DFT results

- Mg₆InGa₅ (010) surface [#12], 19.3 Å thick layer: LDA average DOS within approximately ±0.2 eV of the Fermi level 0.418 states/eV per atom
- YLu3Si4 [Cm]: BLYP (remark: doubtful: it includes the strain energy of another functional's geometry) excess enthalpy over a mechanical mixture of Cmcm YSi and Cmcm LuSi 5.050 meV per atom
- FeCo₂Ni [#160]: WC average DOS within approximately ±0.4 eV of the Fermi level 1.165 states/eV per atom, electron spin polarization in an energy window around E_F -40.64 %, maximum site-projected spin moment 2.334 μB
- Cs₅CuO₂Te [#123]: HSE06 calculated largest energy gap near the Fermi level 1.934 eV, calculated HOMO-LUMO energy gap ΔE_HL 1.934 eV
- K2NiF4-type dicalcium silicate: DD-r2SCANH calculated largest energy gap near the Fermi level 7.622 eV, calculated HOMO-LUMO energy gap ΔE_HL 7.622 eV
- MgZn5S5Te [P3m1], neutral S vacancy (site 1 of 5), 48-atom cell, from the pure elements: LDA (remark: doubtful: it includes the strain energy of another functional's geometry) defect formation energy 4.6 eV
- skippenite (Bi2Se2Te) [R-3m], Na substituting for Bi, 1 in 14: BEEF-vdW calculated largest energy gap near the Fermi level 0.969 eV, calculated HOMO-LUMO energy gap ΔE_HL 0.000 eV; vs measured: undoped Bi2Se2Te (alloy, R-3m): band gap 0.25 eV (ARPES at 10-80 K)
- HfWSi [#62], Si-site In, 1 of 8 replaced: r2SCAN+rVV10 (remark: doubtful: it includes the strain energy of another functional's geometry) substitutional energy 2.6 eV
- CoSbTe [#14]: HSE06 calculated energy band gap 0.0 eV
- Ni2CuAl [I-4m2]: PBEsol atomic volume 11 Å^3/atom
- BiAs₃S₆ [#11], S-site Sb (site 1 of 6), 1 of 24 replaced: rev-vdW-DF2 (remark: doubtful: it includes the strain energy of another functional's geometry) substitutional energy 1.1 eV
- U₂SiGeO₇N [#1], dopants close together: PBEsol+SOC (remark: doubtful: the moment doesn't fit the electron count, so bands are partly filled on this k-mesh) total spin moment per cell 4.772 μB, maximum site-projected spin moment 1.372 μB, maximum on-site orbital magnetic moment (absolute value) 1.790 μB
- MgScZr [P4/nmm], (001) surface, 13.4 Å film: PBEsol average DOS within approximately ±0.2 eV of the Fermi level 1.149 states/eV per atom
- Ni₂AuSn₂Sb₂ [#166]: SevenNet-0 (machine-learned potential) (remark: without LO-TO splitting) ω_max(Γ) 148 cm⁻¹
- BaMnP₂Se₈ (101̄0) surface [#147], 5.3 Å thick layer: PBEsol+DMFT maximum long-time d-shell magnetic moment in the paramagnetic phase 4.234 μB, largest instantaneous d-electron local moment 4.321 μB
- Ti₁₁Sb₅ [#5]: optB88-vdW average DOS within approximately ±0.4 eV of the Fermi level 1.113 states/eV per atom